* Na2CdO2 in P212121: r2SCAN meta-GGA calculated band gap 1.3 eV
* Nb3Ga2 in P4/mbm, no spin: GGA-PBE volume 17 Å³/atom [experimental value: Nb3Ga2 (P4/mbm): volume 16.77 Å³/atom (diffraction)]